r2SCAN run on cadmium gallium sulfide (#5) finished: lattice constant a = 7.913 Å, unit cell dimension b = 10.20 Å, c-axis length = 5.595 Å, crystallographic density Dx = 3.952 g/cm3, nearest-neighbor distance averaged over all atoms = 2.322 Å, average distance from Ga to its 4 nearest neighbors = 2.286 Å [measured: CdGa2S4 (defect chalcopyrite, I-4): density 4.03 g/cm³]
r2SCAN run on BiCdS₂Br (#12) finished: lattice constant a = 13.08 Å, unit cell dimension b = 4.032 Å, c-axis length = 9.653 Å [measured: a = 12.977 Å (293.15 K, X-ray diffraction, on the paper's own axes)]
PBEsol run on CuCsO₂ (#63) finished: lattice constant a = 5.260 Å, unit cell dimension b = 11.99 Å, c-axis length = 5.451 Å [measured: a = 5.22, b = 12.19, c = 5.43 Å (diffraction, on the paper's own axes)]
PBE run on ZnO, (110) film, about 10 Å thick finished: lattice constant a = 3.273 Å, unit cell dimension b = 4.629 Å, nearest-neighbor distance averaged over all atoms = 1.952 Å, thickness between the outermost atoms = 8.195 Å
PBEsol run on rhombohedral germanium(II) telluride, germanium-site indium, 1-in-16 doping, with -1.5% equibiaxial strain parallel to (0001) finished: lattice constant a = 4.100 Å, c-axis length = 10.69 Å, ⟨d⟩ from the doped site to its 6 NNs = 3.024 Å, ΔV_atom/V_atom = 0.579 %
PBEsol run on CoBa₂O₄ (#62) (remark: not the ground state) finished: lattice constant a = 7.561 Å, unit cell dimension b = 5.805 Å, c-axis length = 10.40 Å [measured: a = 7.65, b = 5.85, c = 10.337 Å (diffraction, on the paper's own axes)]
PBE run on Ga₄As₃N (#215) finished: lattice constant a = 5.451 Å
r2SCAN+D3(BJ) run on ordered W₀.₅Mo₀.₅S₁.₂₅Se₀.₇₅ (#156), sulfur-site chlorine (site 4 of 5), 1 of 15 replaced finished: lattice constant a = 3.217 Å, c-axis length = 25.22 Å, ⟨d⟩ from the doped site to its 3 NNs = 2.538 Å, ΔV_atom/V_atom = -0.029 %
PBE run on In6P5Sb (Pm), Hg substituting for In (site 6 of 6), 1 in 12 finished: lattice constant a = 7.467 Å, unit cell dimension b = 4.228 Å, c-axis length = 10.58 Å, ⟨d⟩ from the doped site to its 4 NNs = 2.589 Å, ΔV_atom/V_atom = -0.575 %
PBE run on Ru2Cu3Al5 (P4/mmm), Zn substituting for Al (next to 6 Al and 8 Ru), 1 in 20 finished: lattice constant a = 3.062 Å, c-axis length = 14.40 Å, ⟨d⟩ from the doped site to its 14 NNs = 2.788 Å, ΔV_atom/V_atom = 0.154 %
r2SCAN run on NbSi₂C₃ (#119) finished: lattice constant a = 3.166 Å, c-axis length = 13.96 Å
PBEsol run on ordered In₀.₅Al₀.₅P₀.₅As₀.₅ (#25), indium-site lead, with 12.5% lead finished: lattice constant a = 4.075 Å, unit cell dimension b = 4.111 Å, c-axis length = 5.806 Å, ⟨d⟩ from the doped site to its 4 NNs = 2.717 Å, ΔV_atom/V_atom = 1.353 %
r2SCAN run on MnCd₃Te₄ (#25), tellurium-site iodine (next to 3 Cd and 1 Mn), 1 of 16 replaced finished: lattice constant a = 4.620 Å, unit cell dimension b = 9.243 Å, c-axis length = 6.520 Å, ⟨d⟩ from the doped site to its 4 NNs = 3.051 Å, ΔV_atom/V_atom = 1.570 %
PBEsol run on SnSiO4 (I41md) finished: lattice constant a = 6.381 Å, c-axis length = 5.917 Å, crystallographic density Dx = 5.812 g/cm3, nearest-neighbor distance averaged over all atoms = 1.813 Å, average distance from Sn to its 6 nearest neighbors = 2.034 Å
PBEsol run on MoVN₂ (#187) finished: lattice constant a = 2.779 Å, c-axis length = 10.90 Å, crystallographic density Dx = 7.968 g/cm3, nearest-neighbor distance averaged over all atoms = 2.087 Å, shortest interatomic contact = 2.047 Å
PBEsol run on TiTaSi4 (F222) finished: lattice constant a = 4.775 Å, unit cell dimension b = 8.247 Å, c-axis length = 8.563 Å, crystallographic density Dx = 6.720 g/cm3, nearest-neighbor distance averaged over all atoms = 2.530 Å, shortest interatomic contact = 2.513 Å